Relaxed structures from a DFT study of Na on Sc's site in Sc2O3 (Ia-3)

They can include metastable forms and reference structures, such as a clean host or a free molecule. Learned potentials proposed many of the starting structures, and made any amorphous part.

A periodic cell (NaO48Sc31, charge +2, net moment 2 μB), relaxed in HSE06 with forces of up to 0.16 eV/Å left:
80
Lattice="0 0 -9.8336 0 9.8336 0 9.8336 0 0" pbc="T T T"
Sc 0.014 4.878 -9.812
Sc 4.933 4.894 -9.831
Sc 7.308 2.191 -9.725
Sc 2.677 7.623 -9.619
Na 0.39 0.397 -9.392
O 3.501 1.273 -8.894
O 6.304 3.641 -8.868
O 1.42 6.121 -8.911
O 8.283 8.547 -8.737
O 0.955 3.479 -8.555
O 8.546 5.869 -8.475
O 5.854 6.283 -8.537
O 4.112 8.451 -8.512
O 6.119 0.954 -8.436
O 8.684 1.555 -8.44
O 3.647 3.977 -8.432
O 1.454 8.677 -8.38
Sc 4.876 2.463 -7.694
Sc 0.094 7.323 -7.726
Sc 2.127 4.88 -7.367
Sc 7.033 4.917 -7.359
Sc 2.826 9.808 -7.356
Sc 7.652 0.127 -7.317
Sc 9.803 2.486 -7.018
Sc 4.93 7.349 -6.986
O 1.276 0.923 -6.373
O 8.543 3.995 -6.292
O 3.617 5.851 -6.284
O 8.852 8.439 -6.341
O 6.178 8.902 -6.285
O 3.962 1.387 -6.2
O 5.861 3.519 -6.2
O 0.949 6.307 -6.203
O 1.395 3.627 -5.861
O 6.292 6.187 -5.867
O 8.463 1.294 -5.793
O 3.504 8.536 -5.827
Sc 0.019 0.002 -4.963
Sc 2.462 2.125 -4.955
Sc 7.34 7.719 -5
Sc 4.893 -0.001 -4.934
Sc 7.381 2.814 -4.91
Sc 0.015 4.903 -4.93
Sc 4.912 4.897 -4.917
Sc 2.451 7.021 -4.887
O 6.296 1.271 -3.996
O 3.541 3.609 -3.974
O 8.416 6.189 -4
O 1.34 8.524 -3.819
O 0.944 1.399 -3.712
O 8.453 8.871 -3.707
O 8.924 3.534 -3.636
O 3.967 6.291 -3.615
O 5.795 8.416 -3.634
O 3.65 0.949 -3.524
O 6.229 3.961 -3.523
O 1.271 5.857 -3.528
Sc 9.683 7.315 -2.92
Sc 4.953 2.46 -2.807
Sc 6.935 9.722 -2.574
Sc 2.172 0.119 -2.505
Sc 2.835 4.915 -2.475
Sc 7.743 4.861 -2.466
Sc 0.182 2.559 -2.158
Sc 4.89 7.332 -2.095
O 8.895 0.409 -1.564
O 9.708 9.219 -1.524
O 1.319 4.053 -1.392
O 6.239 5.828 -1.386
O 6.02 1.347 -1.319
O 4.033 3.516 -1.294
O 8.941 6.311 -1.299
O 3.448 8.813 -1.318
O 1.578 1.442 -1.132
O 8.502 3.478 -0.996
O 6.278 8.514 -0.96
O 3.57 6.164 -0.926
Sc 4.92 0.028 -0.002
Sc 2.511 2.829 -0.018
Sc 7.33 6.966 -0.012

A periodic cell (NaO48Sc31, charge +1, net moment 1 μB), relaxed in HSE06 with forces of up to 0.22 eV/Å left:
80
Lattice="0 0 -9.8336 0 9.8336 0 9.8336 0 0" pbc="T T T"
Sc 0.01 4.885 -9.806
Sc 7.388 7.053 -9.801
Sc 7.314 2.182 -9.718
Sc 2.66 7.624 -9.608
Na 0.329 0.326 -9.421
O 3.506 1.281 -8.888
O 6.3 3.632 -8.867
O 1.398 6.137 -8.918
O 8.36 8.493 -8.791
O 8.7 1.555 -8.451
O 0.958 3.49 -8.55
O 8.536 5.803 -8.479
O 5.861 6.292 -8.527
O 4.109 8.452 -8.508
O 6.131 0.936 -8.443
O 3.651 3.987 -8.429
O 1.455 8.685 -8.364
Sc 9.821 7.382 -7.755
Sc 4.883 2.457 -7.696
Sc 7.719 0 -7.41
Sc 2.104 4.901 -7.369
Sc 7.03 4.913 -7.361
Sc 2.817 9.809 -7.354
Sc 9.797 2.469 -7.017
Sc 4.941 7.348 -6.983
O 1.281 0.924 -6.356
O 8.537 3.982 -6.288
O 3.615 5.857 -6.287
O 6.204 8.886 -6.301
O 3.965 1.386 -6.201
O 5.856 3.515 -6.197
O 0.935 6.297 -6.208
O 8.918 8.44 -6.216
O 1.393 3.625 -5.86
O 6.298 6.184 -5.858
O 8.464 1.283 -5.809
O 3.51 8.539 -5.827
Sc 2.459 2.125 -4.954
Sc 7.361 7.726 -4.992
Sc 9.823 9.829 -4.954
Sc 4.91 0 -4.949
Sc 7.39 2.797 -4.919
Sc 0.013 4.905 -4.94
Sc 4.912 4.899 -4.919
Sc 2.431 7.022 -4.903
O 6.296 1.27 -3.992
O 3.541 3.61 -3.972
O 8.418 6.189 -3.99
O 1.341 8.523 -3.807
O 0.959 1.414 -3.699
O 8.43 8.865 -3.661
O 8.92 3.53 -3.633
O 3.96 6.29 -3.619
O 5.785 8.421 -3.642
O 3.657 0.944 -3.525
O 6.227 3.962 -3.526
O 1.269 5.854 -3.531
Sc 9.685 7.317 -2.914
Sc 4.952 2.465 -2.81
Sc 6.918 9.722 -2.56
Sc 2.17 0.125 -2.501
Sc 2.835 4.919 -2.473
Sc 7.735 4.871 -2.454
Sc 0.182 2.562 -2.154
Sc 4.889 7.331 -2.092
O 8.903 0.447 -1.602
O 9.725 9.263 -1.583
O 1.323 4.054 -1.391
O 6.237 5.84 -1.393
O 6.013 1.361 -1.318
O 4.036 3.523 -1.295
O 8.955 6.321 -1.297
O 3.421 8.812 -1.308
O 1.579 1.445 -1.116
O 8.497 3.48 -0.997
O 6.229 8.526 -0.976
O 3.57 6.166 -0.92
Sc 4.916 0.031 -0.002
Sc 2.51 2.837 -0.007
Sc 4.952 4.911 0.001

A periodic cell (NaO48Sc31), relaxed in HSE06 with forces of up to 0.22 eV/Å left:
80
Lattice="0 0 -9.8336 0 9.8336 0 9.8336 0 0" pbc="T T T"
Sc 4.885 4.937 -9.829
Sc 7.359 7.053 -9.79
Sc 2.447 7.704 -9.809
Sc 4.955 9.815 -9.827
O 3.577 1.264 -8.897
O 6.238 3.647 -8.907
O 1.372 6.05 -8.866
O 9.253 2.07 -8.725
O 0.502 3.077 -8.745
O 8.329 8.504 -8.724
O 6.37 1 -8.465
O 8.521 5.816 -8.457
O 5.833 6.288 -8.518
O 4.054 8.453 -8.523
O 3.492 3.923 -8.446
O 1.387 8.694 -8.301
Sc 4.914 2.446 -7.735
Sc 9.816 7.376 -7.706
Sc 7.009 4.91 -7.376
Sc 2.812 9.785 -7.38
Sc 2.178 5.004 -7.292
Sc 7.642 9.705 -7.296
Sc 4.926 7.375 -7.007
Sc 9.825 2.463 -6.808
O 1.293 0.93 -6.299
O 8.529 3.997 -6.258
O 3.64 5.87 -6.293
O 6.19 8.87 -6.272
O 3.996 1.373 -6.21
O 5.839 3.533 -6.21
O 0.957 6.315 -6.173
O 8.874 8.403 -6.138
O 8.42 1.272 -5.931
O 1.412 3.645 -5.927
O 6.306 6.199 -5.838
O 3.544 8.531 -5.837
Sc 2.477 2.079 -4.919
Sc 7.352 2.82 -4.904
Sc 4.92 4.918 -4.894
Sc 9.819 4.953 -4.888
Sc 2.456 7.044 -4.886
Sc 7.373 7.706 -4.857
Sc 0.009 9.798 -4.901
Sc 4.902 9.826 -4.891
O 6.299 1.296 -3.99
O 3.508 3.627 -3.985
O 8.448 6.209 -3.964
O 1.377 8.542 -4.013
O 0.917 1.394 -3.688
O 8.893 3.539 -3.648
O 3.977 6.309 -3.612
O 5.855 8.443 -3.613
O 3.624 0.933 -3.547
O 6.195 3.975 -3.534
O 1.291 5.851 -3.522
O 8.552 8.896 -3.496
Sc 4.895 2.45 -2.832
Sc 0.032 7.396 -2.779
Sc 7.694 4.948 -2.474
Sc 7.044 0.029 -2.445
Sc 2.801 4.936 -2.441
Sc 2.124 9.793 -2.433
Sc 0.013 2.437 -2.123
Sc 4.922 7.388 -2.086
O 8.451 1.109 -1.486
O 6.183 5.86 -1.373
O 1.11 8.289 -1.359
O 3.68 8.905 -1.357
O 5.805 1.408 -1.299
O 3.985 3.534 -1.309
O 1.295 4.015 -1.343
O 8.859 6.348 -1.281
O 1.532 1.345 -1.125
O 8.395 3.715 -1.004
O 3.529 6.205 -0.928
O 6.336 8.556 -0.941
Sc 7.333 2.2 -0.129
Sc 2.508 2.724 -0.116
Sc 9.76 4.974 -0.078
Na 0.028 9.812 -0.021

A periodic cell (NaO48Sc31, charge -2), relaxed in HSE06 with forces of up to 0.19 eV/Å left:
80
Lattice="0 0 -9.8336 0 9.8336 0 9.8336 0 0" pbc="T T T"
Na 0.003 0.003 -9.832
Sc 7.389 7.036 -9.805
Sc 2.429 7.73 -9.822
O 3.511 1.288 -8.89
O 6.287 3.62 -8.902
O 1.387 6.169 -8.902
O 8.318 8.459 -8.753
O 8.749 1.513 -8.462
O 0.945 3.512 -8.548
O 8.536 5.804 -8.45
O 5.85 6.286 -8.536
O 4.026 8.447 -8.54
O 6.168 0.933 -8.449
O 3.627 3.975 -8.448
O 1.373 8.752 -8.322
Sc 4.907 2.446 -7.737
Sc 9.817 7.403 -7.735
Sc 7.73 0.014 -7.406
Sc 2.096 4.906 -7.39
Sc 7.018 4.898 -7.388
Sc 2.796 9.803 -7.39
Sc 9.799 2.446 -7.038
Sc 4.934 7.384 -7.023
O 1.285 0.947 -6.323
O 8.529 3.982 -6.289
O 3.628 5.852 -6.314
O 6.21 8.898 -6.29
O 3.976 1.389 -6.207
O 5.853 3.522 -6.206
O 0.933 6.288 -6.214
O 8.9 8.447 -6.171
O 1.387 3.628 -5.859
O 6.31 6.205 -5.856
O 3.547 8.531 -5.854
O 8.447 1.295 -5.807
Sc 4.916 0 -4.919
Sc 9.833 0 -4.917
Sc 2.445 2.097 -4.929
Sc 7.384 2.812 -4.899
Sc 4.916 4.916 -4.92
Sc 9.831 4.917 -4.92
Sc 2.447 7.02 -4.938
Sc 7.387 7.736 -4.91
O 6.286 1.3 -3.984
O 3.521 3.629 -3.982
O 8.443 6.205 -3.979
O 1.385 8.536 -4.031
O 0.933 1.39 -3.666
O 8.898 3.546 -3.626
O 1.3 5.852 -3.55
O 3.979 6.31 -3.631
O 5.855 8.445 -3.631
O 3.621 0.935 -3.547
O 6.203 3.982 -3.525
O 8.545 8.885 -3.515
Sc 4.901 2.448 -2.818
Sc 0.029 7.388 -2.799
Sc 2.81 4.936 -2.45
Sc 7.038 0.031 -2.447
Sc 7.736 4.925 -2.448
Sc 2.099 9.819 -2.434
Sc 0.009 2.429 -2.106
Sc 4.925 7.388 -2.1
O 8.459 1.082 -1.516
O 1.293 4.026 -1.39
O 6.203 5.856 -1.391
O 1.085 8.318 -1.378
O 3.662 8.901 -1.39
O 5.802 1.384 -1.298
O 3.98 3.546 -1.306
O 8.886 6.32 -1.29
O 1.512 1.375 -1.086
O 6.32 8.545 -0.95
O 8.444 3.665 -0.935
O 3.545 6.211 -0.937
Sc 7.403 2.101 -0.019
Sc 2.443 2.799 -0.033
Sc 4.916 4.915 -0.002
Sc 9.832 4.916 -0.002
Sc 4.916 9.832 -0.002

A periodic cell (NaO48Sc31, charge -1, net moment 1 μB), relaxed in HSE06 with forces of up to 0.14 eV/Å left:
80
Lattice="0 0 -9.8336 0 9.8336 0 9.8336 0 0" pbc="T T T"
Sc 4.91 0.02 -9.831
Na 0.014 0.052 -9.802
Sc 0.001 4.916 -9.829
Sc 7.377 7.049 -9.8
Sc 2.53 7.67 -9.705
O 3.501 1.287 -8.891
O 6.291 3.621 -8.898
O 1.396 6.162 -8.888
O 8.331 8.471 -8.768
O 0.943 3.514 -8.551
O 6.159 0.926 -8.456
O 8.737 1.523 -8.456
O 8.537 5.817 -8.454
O 5.846 6.292 -8.532
O 4.048 8.449 -8.525
O 3.628 3.979 -8.446
O 1.383 8.744 -8.348
Sc 4.906 2.452 -7.74
Sc 9.816 7.4 -7.73
Sc 7.729 0.016 -7.411
Sc 2.099 4.901 -7.381
Sc 7.02 4.901 -7.391
Sc 2.796 9.815 -7.38
Sc 9.798 2.448 -7.043
Sc 4.941 7.377 -7.005
O 1.283 0.937 -6.325
O 8.531 3.98 -6.299
O 3.625 5.859 -6.307
O 6.208 8.902 -6.291
O 3.976 1.392 -6.21
O 5.849 3.526 -6.209
O 0.938 6.298 -6.205
O 8.907 8.449 -6.171
O 1.389 3.627 -5.865
O 6.312 6.208 -5.852
O 8.447 1.292 -5.804
O 3.53 8.539 -5.841
Sc 2.451 2.116 -4.951
Sc 4.926 0.005 -4.928
Sc 9.821 0.014 -4.919
Sc 7.381 2.816 -4.909
Sc 0 4.901 -4.938
Sc 4.917 4.917 -4.922
Sc 2.457 7.017 -4.926
Sc 7.371 7.748 -4.92
O 6.287 1.305 -3.986
O 3.524 3.632 -3.987
O 8.433 6.198 -3.996
O 1.394 8.543 -3.925
O 0.936 1.415 -3.681
O 8.893 3.547 -3.631
O 1.291 5.841 -3.558
O 3.974 6.306 -3.625
O 5.844 8.448 -3.63
O 3.631 0.956 -3.546
O 6.208 3.989 -3.524
O 8.54 8.881 -3.516
Sc 9.802 7.327 -2.891
Sc 4.913 2.47 -2.819
Sc 2.144 0.108 -2.491
Sc 2.812 4.924 -2.451
Sc 7.728 4.923 -2.454
Sc 7.022 0.034 -2.447
Sc 9.831 2.45 -2.108
Sc 4.919 7.373 -2.103
O 8.456 1.085 -1.518
O 1.29 4.03 -1.389
O 6.214 5.863 -1.396
O 3.554 8.865 -1.388
O 5.793 1.387 -1.299
O 3.982 3.543 -1.305
O 8.913 6.374 -1.293
O 1.104 8.224 -1.336
O 1.505 1.375 -1.093
O 8.438 3.681 -0.94
O 3.558 6.195 -0.928
O 6.276 8.551 -0.948
Sc 7.397 2.106 -0.015
Sc 2.445 2.808 -0.028
Sc 4.929 4.905 -0.001

A periodic cell (NaO48Sc31, charge +4), relaxed in HSE06 with forces of up to 0.17 eV/Å left:
80
Lattice="0 0 -9.8336 0 9.8336 0 9.8336 0 0" pbc="T T T"
Sc 2.547 2.787 -9.772
Sc 7.356 6.986 -9.798
Sc 2.683 7.62 -9.766
O 3.732 1.285 -8.897
O 6.248 3.661 -8.941
O 1.39 6.315 -8.872
O 1.215 9.332 -8.682
O 0.912 3.458 -8.561
O 8.269 8.34 -8.603
O 8.023 1.46 -8.53
O 3.597 3.974 -8.454
O 8.573 5.736 -8.473
O 5.832 6.287 -8.544
O 3.983 8.444 -8.535
O 6.589 1.095 -8.395
Sc 4.941 2.564 -7.714
Sc 9.717 7.233 -7.69
Sc 2.099 4.922 -7.365
Sc 7.028 4.89 -7.39
Sc 2.914 0.077 -7.338
Sc 7.784 9.652 -7.181
Sc 0.024 2.481 -6.978
Sc 4.931 7.323 -7.007
O 1.327 0.885 -6.304
O 8.555 3.937 -6.323
O 3.616 5.84 -6.304
O 6.205 8.861 -6.304
O 4.013 1.403 -6.241
O 5.88 3.538 -6.217
O 0.948 6.27 -6.197
O 8.977 8.376 -6.08
O 1.374 3.586 -5.894
O 6.316 6.193 -5.865
O 3.504 8.543 -5.861
O 8.547 1.252 -5.822
Sc 2.486 2.122 -4.954
Sc 0.01 4.875 -4.952
Sc 4.947 9.819 -4.955
Sc 7.387 2.781 -4.941
Sc 4.927 4.91 -4.929
Sc 2.482 6.992 -4.902
Sc 7.347 7.684 -4.889
Sc 0.034 9.827 -4.843
O 6.289 1.285 -4.043
O 3.532 3.614 -4.004
O 8.439 6.18 -4.008
O 8.888 3.538 -3.676
O 5.848 8.429 -3.655
O 1.429 8.486 -3.745
O 3.677 0.942 -3.601
O 1.046 1.385 -3.57
O 3.977 6.268 -3.628
O 6.224 3.962 -3.534
O 1.278 5.784 -3.54
O 8.557 8.857 -3.48
Sc 4.914 2.482 -2.874
Sc 9.753 7.247 -2.941
Sc 2.307 0.035 -2.606
Sc 7 0.028 -2.549
Sc 2.802 4.851 -2.482
Sc 7.695 4.943 -2.525
Sc 9.768 2.514 -2.231
Sc 4.961 7.326 -2.169
O 8.371 1.234 -1.659
O 1.342 3.79 -1.365
O 6.231 5.86 -1.41
O 3.637 8.816 -1.407
O 5.731 1.351 -1.345
O 3.995 3.513 -1.3
O 9.036 6.475 -1.259
O 8.455 3.789 -1.011
O 3.527 6.18 -0.963
O 6.377 8.559 -0.953
O 1.483 0.901 -0.769
Sc 7.221 2.345 -0.352
O 1.299 9.399 -0.254
Na 9.01 9.653 -0.231
Sc 4.938 9.763 -0.118
Sc 0.05 4.913 -0.04
Sc 4.916 4.926 -0.023

A periodic cell (NaO48Sc31, charge -1, net moment 1 μB), relaxed in HSE06 with forces of up to 0.15 eV/Å left:
80
Lattice="0 0 -9.8336 0 9.8336 0 9.8336 0 0" pbc="T T T"
Na 0.05 0.04 -9.81
Sc 4.916 0.001 -9.833
O 3.508 1.28 -8.89
O 6.293 3.626 -8.897
O 1.41 6.153 -8.896
O 8.21 8.504 -8.719
O 0.939 3.508 -8.553
O 8.731 1.503 -8.453
O 5.839 6.273 -8.54
O 4.028 8.447 -8.543
O 6.156 0.949 -8.441
O 3.626 3.967 -8.446
O 8.541 5.887 -8.444
O 1.371 8.736 -8.329
Sc 4.898 2.453 -7.733
Sc 0.09 7.341 -7.698
Sc 2.117 4.883 -7.385
Sc 7.016 4.907 -7.38
Sc 2.803 9.803 -7.386
Sc 7.666 0.127 -7.31
Sc 9.809 2.46 -7.041
Sc 4.924 7.384 -7.022
O 1.281 0.947 -6.338
O 8.535 3.992 -6.297
O 3.63 5.847 -6.308
O 8.856 8.444 -6.281
O 6.19 8.911 -6.272
O 3.973 1.389 -6.204
O 5.855 3.529 -6.206
O 0.951 6.291 -6.212
O 1.39 3.627 -5.861
O 6.304 6.209 -5.861
O 3.541 8.528 -5.854
O 8.445 1.31 -5.789
Sc 0.016 0.005 -4.929
Sc 2.446 2.096 -4.929
Sc 7.374 2.83 -4.89
Sc 0.003 4.911 -4.912
Sc 4.915 4.917 -4.915
Sc 2.467 7.017 -4.924
Sc 7.368 7.732 -4.916
Sc 4.901 9.83 -4.903
O 6.282 1.305 -3.985
O 3.524 3.626 -3.985
O 8.447 6.206 -3.991
O 1.378 8.533 -4.043
O 0.923 1.376 -3.676
O 8.902 3.549 -3.626
O 1.304 5.852 -3.551
O 3.984 6.312 -3.624
O 5.861 8.44 -3.617
O 8.548 8.889 -3.563
O 3.613 0.937 -3.542
O 6.205 3.982 -3.521
Sc 4.897 2.445 -2.811
Sc 0.028 7.388 -2.814
Sc 7.045 0.032 -2.457
Sc 2.814 4.928 -2.453
Sc 7.745 4.918 -2.462
Sc 2.105 9.813 -2.441
Sc 0.013 2.429 -2.109
Sc 4.923 7.383 -2.103
O 8.472 1.07 -1.509
O 1.292 4.03 -1.386
O 6.202 5.844 -1.393
O 1.081 8.313 -1.373
O 3.679 8.894 -1.395
O 5.814 1.376 -1.299
O 3.977 3.538 -1.302
O 8.88 6.318 -1.296
O 1.519 1.374 -1.101
O 8.447 3.665 -0.933
O 3.547 6.204 -0.94
O 6.373 8.542 -0.919
Sc 7.394 2.112 -0.024
Sc 2.448 2.791 -0.038
Sc 0.01 4.915 -0.014
Sc 4.901 4.897 0
Sc 7.333 6.946 -0.02
Sc 2.45 7.723 -0.002

A periodic cell (NaO48Sc31, charge +3, net moment 3 μB), relaxed in HSE06 with forces of up to 0.19 eV/Å left:
80
Lattice="0 0 -9.8336 0 9.8336 0 9.8336 0 0" pbc="T T T"
Sc 0.032 4.895 -9.831
Sc 7.365 7.045 -9.812
Sc 2.774 7.495 -9.712
O 3.588 1.275 -8.903
O 6.265 3.654 -8.903
O 1.22 8.885 -8.893
O 1.397 6.209 -8.844
O 8.338 8.463 -8.716
O 0.908 3.452 -8.566
O 8.52 1.652 -8.479
O 3.615 3.98 -8.459
O 8.531 5.787 -8.457
O 5.825 6.296 -8.544
O 4.013 8.46 -8.483
O 6.283 0.987 -8.422
Sc 4.904 2.514 -7.719
Sc 9.685 7.247 -7.693
Sc 2.117 4.895 -7.361
Sc 7.012 4.902 -7.357
Sc 2.92 0.074 -7.329
Sc 7.711 9.742 -7.291
Sc 9.814 2.475 -6.987
Sc 4.935 7.336 -6.985
O 1.286 0.838 -6.417
O 8.534 3.969 -6.3
O 3.617 5.857 -6.297
O 6.202 8.873 -6.289
O 3.99 1.383 -6.233
O 5.857 3.527 -6.215
O 0.937 6.307 -6.2
O 8.921 8.4 -6.124
O 1.376 3.596 -5.886
O 6.317 6.198 -5.85
O 8.495 1.255 -5.819
O 3.495 8.555 -5.84
Sc 2.477 2.125 -4.967
Sc 7.392 2.793 -4.916
Sc 0.006 4.901 -4.949
Sc 4.919 4.906 -4.926
Sc 2.456 7.022 -4.889
Sc 7.359 7.706 -4.909
Sc 0.021 9.822 -4.881
Sc 4.922 9.823 -4.929
O 6.28 1.28 -4.019
O 3.531 3.612 -4.01
O 8.439 6.206 -3.98
O 1.005 1.414 -3.727
O 8.913 3.563 -3.667
O 5.837 8.43 -3.651
O 1.388 8.516 -3.721
O 3.661 0.954 -3.558
O 1.285 5.823 -3.552
O 3.98 6.29 -3.638
O 6.226 3.969 -3.537
O 8.544 8.893 -3.446
Sc 4.924 2.48 -2.851
Sc 9.754 7.258 -2.894
Sc 2.234 0.12 -2.494
Sc 2.831 4.89 -2.501
Sc 7.72 4.898 -2.487
Sc 6.933 9.809 -2.538
Sc 0.155 2.562 -2.228
Sc 4.952 7.331 -2.145
O 8.469 1.198 -1.76
O 1.328 4.04 -1.373
O 6.248 5.852 -1.398
O 5.836 1.367 -1.316
O 3.998 3.504 -1.318
O 8.972 6.359 -1.272
O 3.582 8.813 -1.339
O 1.467 1.35 -1.106
O 8.457 3.593 -1.002
O 3.594 6.137 -0.985
O 6.299 8.545 -0.964
O 1.039 8.56 -0.322
Sc 7.213 2.269 -0.077
Na 9.495 0.303 -0.028
Sc 2.467 2.779 -0.03
Sc 4.937 4.888 -0.031
Sc 4.926 9.809 -0.034

A periodic cell (NaO48Sc31, charge +2, net moment 2 μB), relaxed in DD-RSH-CAM:
80
Lattice="0 0 -9.8336 0 9.8336 0 9.8336 0 0" pbc="T T T"
Sc 4.924 0.026 -9.823
Sc 0.02 4.889 -9.813
Sc 4.931 4.888 -9.831
Sc 7.312 2.188 -9.714
Sc 2.679 7.616 -9.614
Na 0.411 0.405 -9.406
O 3.509 1.278 -8.893
O 6.303 3.638 -8.865
O 1.419 6.126 -8.898
O 8.269 8.537 -8.79
O 0.949 3.489 -8.552
O 8.54 5.9 -8.478
O 5.851 6.277 -8.542
O 4.106 8.453 -8.504
O 6.131 0.957 -8.433
O 8.694 1.528 -8.438
O 3.645 3.974 -8.438
O 1.453 8.679 -8.378
Sc 4.878 2.462 -7.691
Sc 0.102 7.329 -7.704
Sc 2.129 4.873 -7.362
Sc 7.03 4.924 -7.359
Sc 2.828 9.815 -7.352
Sc 7.666 0.118 -7.301
Sc 9.808 2.48 -7.016
Sc 4.934 7.347 -6.984
O 1.281 0.922 -6.358
O 8.539 3.989 -6.297
O 3.615 5.856 -6.282
O 8.871 8.455 -6.314
O 6.19 8.897 -6.285
O 3.963 1.381 -6.203
O 5.866 3.525 -6.204
O 0.957 6.3 -6.202
O 1.389 3.622 -5.862
O 6.29 6.192 -5.87
O 8.463 1.299 -5.794
O 3.51 8.532 -5.831
Sc 2.466 2.126 -4.957
Sc 7.352 7.719 -5.002
Sc 0.006 9.832 -4.955
Sc 7.38 2.814 -4.911
Sc 0.012 4.898 -4.935
Sc 4.911 4.895 -4.923
Sc 2.455 7.019 -4.883
Sc 4.897 9.831 -4.937
O 6.292 1.273 -3.992
O 3.546 3.608 -3.969
O 8.423 6.188 -4.004
O 1.334 8.524 -3.811
O 0.954 1.399 -3.705
O 8.445 8.861 -3.69
O 8.923 3.539 -3.633
O 3.964 6.282 -3.615
O 5.792 8.423 -3.635
O 3.653 0.95 -3.529
O 6.231 3.958 -3.533
O 1.27 5.856 -3.539
Sc 9.683 7.312 -2.927
Sc 4.956 2.462 -2.813
Sc 6.928 9.723 -2.574
Sc 2.178 0.125 -2.511
Sc 2.833 4.919 -2.474
Sc 7.741 4.855 -2.472
Sc 0.185 2.566 -2.162
Sc 4.878 7.336 -2.105
O 8.883 0.413 -1.557
O 9.687 9.241 -1.519
O 1.321 4.056 -1.387
O 6.233 5.821 -1.393
O 6.021 1.343 -1.313
O 4.026 3.518 -1.299
O 8.929 6.301 -1.312
O 3.44 8.814 -1.308
O 1.577 1.448 -1.137
O 8.508 3.475 -0.992
O 6.254 8.506 -0.972
O 3.577 6.169 -0.924
Sc 2.509 2.832 -0.015
Sc 7.311 6.952 -0.04

A periodic cell (NaO48Sc31, charge +1, net moment 1 μB), relaxed in DD-RSH-CAM:
80
Lattice="0 0 -9.8336 0 9.8336 0 9.8336 0 0" pbc="T T T"
Sc 4.922 0.023 -9.822
Sc 0.014 4.89 -9.808
Sc 4.951 4.908 -9.83
Sc 7.384 7.047 -9.796
Sc 7.315 2.181 -9.71
Sc 2.666 7.619 -9.601
Na 0.317 0.318 -9.43
O 3.515 1.285 -8.89
O 6.296 3.629 -8.865
O 1.398 6.141 -8.912
O 8.355 8.482 -8.785
O 0.958 3.498 -8.547
O 8.536 5.801 -8.485
O 5.86 6.284 -8.526
O 4.105 8.452 -8.5
O 6.137 0.939 -8.444
O 8.704 1.549 -8.447
O 3.647 3.983 -8.434
O 1.457 8.689 -8.37
Sc 9.822 7.386 -7.754
Sc 4.885 2.457 -7.696
Sc 2.106 4.897 -7.366
Sc 7.029 4.912 -7.364
Sc 2.82 9.813 -7.354
Sc 7.721 9.829 -7.412
Sc 9.8 2.468 -7.016
Sc 4.947 7.348 -6.982
O 1.287 0.926 -6.347
O 8.534 3.978 -6.285
O 3.612 5.861 -6.283
O 6.209 8.886 -6.295
O 3.967 1.382 -6.204
O 5.86 3.52 -6.201
O 0.939 6.294 -6.212
O 8.92 8.445 -6.215
O 1.389 3.622 -5.86
O 6.296 6.185 -5.86
O 8.466 1.287 -5.812
O 3.514 8.536 -5.83
Sc 9.819 0 -4.954
Sc 2.464 2.126 -4.959
Sc 7.361 7.723 -4.992
Sc 7.39 2.798 -4.92
Sc 0.01 4.905 -4.943
Sc 4.912 4.898 -4.922
Sc 2.436 7.02 -4.9
Sc 4.91 9.832 -4.949
O 6.292 1.272 -3.989
O 3.546 3.609 -3.967
O 8.419 6.186 -3.993
O 1.335 8.525 -3.8
O 0.966 1.413 -3.698
O 8.426 8.858 -3.663
O 8.921 3.536 -3.63
O 3.959 6.281 -3.615
O 5.783 8.424 -3.64
O 3.659 0.948 -3.529
O 6.23 3.958 -3.532
O 1.271 5.856 -3.54
Sc 9.681 7.315 -2.925
Sc 4.957 2.467 -2.812
Sc 6.914 9.72 -2.564
Sc 2.175 0.133 -2.506
Sc 2.835 4.922 -2.47
Sc 7.732 4.868 -2.456
Sc 0.183 2.565 -2.159
Sc 4.888 7.328 -2.096
O 8.891 0.462 -1.611
O 9.7 9.294 -1.591
O 1.325 4.052 -1.389
O 6.24 5.84 -1.386
O 6.014 1.353 -1.315
O 4.031 3.525 -1.297
O 8.949 6.319 -1.306
O 3.418 8.815 -1.302
O 1.572 1.445 -1.117
O 8.5 3.478 -0.996
O 6.223 8.52 -0.981
O 3.579 6.172 -0.917
Sc 2.506 2.837 -0.004
